{"compound": "Li2O4W(IV)", "method": "hybrid DFT (HSE06)", "computed minimum direct energy gap [eV]": 5.37, "computed band gap including spin-orbit coupling [eV]": 5.23, "computed smallest direct gap including spin–orbit coupling (SOC) [eV]": 5.35, "lab value": "Li2WO4 (R-3): optical gap = 4.1 eV (direct-transition Tauc fit, Kubelka-Munk Tauc plot)"}
{"compound": "Be3EuO4", "space_group": "P-62c", "method": "hybrid DFT (HSE06)", "computed minimum direct energy gap [eV]": 2.49}
{"compound": "C14H14O3S", "space_group": "P-1", "method": "hybrid DFT (HSE06)", "computed minimum direct energy gap [eV]": 3.51, "computed band gap including spin-orbit coupling [eV]": 3.51}
{"compound": "CuF7Rb4", "space_group": "C2/m", "method": "hybrid DFT (HSE06)", "computed minimum direct energy gap [eV]": 2.29}
{"compound": "Ho2Rb3S6Y", "space_group": "C2/m", "method": "hybrid DFT (HSE06)", "remark": "4f levels left out", "computed minimum direct energy gap [eV]": 3.64}
{"compound": "Ca2O8Zr3", "space_group": "C2/m", "method": "hybrid DFT (HSE06)", "computed minimum direct energy gap [eV]": 5.51, "computed band gap including spin-orbit coupling [eV]": 5.40}
{"compound": "O3Te", "space_group": "P6322", "method": "hybrid DFT (HSE06)", "computed minimum direct energy gap [eV]": 2.10, "computed band gap including spin-orbit coupling [eV]": 1.87, "computed smallest direct gap including spin–orbit coupling (SOC) [eV]": 2.10, "lab value": "O3Te (VF3-type rhombohedral (phase I, beta-O3Te), R-3c): band gap = 3.25 eV (powder)"}
{"compound": "La2O12Se3", "space_group": "C2/c", "method": "hybrid DFT (HSE06)", "computed minimum direct energy gap [eV]": 6.19, "computed band gap including spin-orbit coupling [eV]": 6.19}
{"compound": "Nb2NiRuSn2", "space_group": "I-42d", "method": "hybrid DFT (HSE06)", "computed minimum direct energy gap [eV]": 0.88, "computed band gap including spin-orbit coupling [eV]": 0.57, "computed smallest direct gap including spin–orbit coupling (SOC) [eV]": 0.87}
{"compound": "BiF8K3", "space_group": "C2/c", "method": "DFT (r2SCAN)", "computed minimum direct energy gap [eV]": 2.83, "computed band gap including spin-orbit coupling [eV]": 2.87}
{"compound": "RbSr2OsO5", "space_group": "Immm", "method": "DFT (r2SCAN)", "computed minimum direct energy gap [eV]": 1.39, "computed band gap including spin-orbit coupling [eV]": 1.14}
{"compound": "F5OPm3S", "space_group": "Pm", "method": "hybrid DFT (HSE06)", "remark": "4f levels left out", "computed minimum direct energy gap [eV]": 4.66}
{"compound": "FeK2O6P2", "space_group": "C2/m", "method": "hybrid DFT (HSE06)", "computed minimum direct energy gap [eV]": 4.12}
{"compound": "Cs2Ca2P6O18·2H2O", "space_group": "P21/c", "method": "hybrid DFT (HSE06)", "computed minimum direct energy gap [eV]": 7.28, "computed band gap including spin-orbit coupling [eV]": 7.23}
{"compound": "Ba3Cu2Fe2O5Se2", "space_group": "I4/mmm", "method": "hybrid DFT (HSE06)", "computed minimum direct energy gap [eV]": 1.49}
{"compound": "HScSe", "space_group": "P-6m2", "method": "DFT (r2SCAN)", "computed minimum direct energy gap [eV]": 1.07}
{"compound": "Ga3Os", "space_group": "P42/mnm", "method": "hybrid DFT (HSE06)", "computed minimum direct energy gap [eV]": 1.48, "computed band gap including spin-orbit coupling [eV]": 1.14, "computed smallest direct gap including spin–orbit coupling (SOC) [eV]": 1.45}
{"compound": "BeF12Li6Zr", "space_group": "I41/amd", "method": "hybrid DFT (HSE06)", "computed minimum direct energy gap [eV]": 8.76, "computed band gap including spin-orbit coupling [eV]": 8.74}
{"compound": "S3TiTl2", "space_group": "P21/m", "method": "hybrid DFT (HSE06)", "computed minimum direct energy gap [eV]": 1.00, "computed band gap including spin-orbit coupling [eV]": 0.94, "computed smallest direct gap including spin–orbit coupling (SOC) [eV]": 0.98}
{"compound": "K3Sc3HfSe8", "space_group": "R-3m", "method": "hybrid DFT (HSE06)", "computed minimum direct energy gap [eV]": 1.96, "computed band gap including spin-orbit coupling [eV]": 1.79, "computed smallest direct gap including spin–orbit coupling (SOC) [eV]": 1.79}
{"compound": "Cl6CsMoTl", "space_group": "P312", "method": "hybrid DFT (HSE06)", "computed minimum direct energy gap [eV]": 1.22}
{"compound": "SrMnF5", "space_group": "C2/c", "method": "hybrid DFT (HSE06)", "computed minimum direct energy gap [eV]": 4.13}
{"compound": "CsHSO4", "space_group": "P21/c", "method": "hybrid DFT (HSE06)", "computed minimum direct energy gap [eV]": 7.44, "computed band gap including spin-orbit coupling [eV]": 7.44}
{"compound": "F3Fe2O", "space_group": "Cm", "method": "hybrid DFT (HSE06)", "computed minimum direct energy gap [eV]": 1.60}